Simulation summary

When Ag2In2Zr2Te3Se3 (Pm) is calculated with AM05 (remark: doubtful: it includes the strain energy of another functional's geometry), the formation energy referenced to the P21/m phases of AgInZrTe3 and AgInZrSe3 is 30.38 meV atom⁻¹.
We ran HSE06 hybrid DFT on fluorite-type CoSi2 (+4.5% shear strain between [110] and [001]) and found that its calculated band-gap energy is 0.00 eV.
We ran HSE06 hybrid DFT on MgAlGaSnAs4 (I-4) and found that its cell volume per atom is 25.2 A^3/atom.
When CaSiF6 (Fm-3m) (on the lattice of CaTiF6) is calculated with DFT (PBEsol), the low-frequency dielectric constant is 6.6.
We ran DFT (PBEsol) on IrPt2 (P-3m1) and found that its elastic Debye temperature θ_D is 313.6 K.
We ran r2SCAN meta-GGA on Sr2PdCu (R3m) (-2% biaxial strain in the (11-20) plane) and found that its lattice strain perpendicular to the (11-20) planes is 1.271 %.
When K2CdSnS4 (I-4) is calculated with DFT-LDA, the electron effective mass m* is 0.31 m0.
When 2H-WSe2 (P63/mmc) (+1.5% uniaxial strain along [11-20]) is calculated with r²SCAN+D3(BJ) (remark: without LO-TO splitting), the highest optical phonon frequency at Γ is 309 cm-1. As measured, unstrained WSe2 (P63/mmc) has a highest zone-centre phonon of 310 cm⁻¹ (resonant Raman scattering).